r2SCAN+rVV10 run on cubic sodium hexachlorotitanate(IV) in Fm-3m, #225 finished: calculated minimum direct band gap = 2.26 eV
r2SCAN run on defect stannite zinc selenogallate in I-42m, #121 finished: calculated minimum direct band gap = 1.60 eV; vs observed: band gap 2.32 eV (defective stannite, single crystal, 298 K, optical absorption)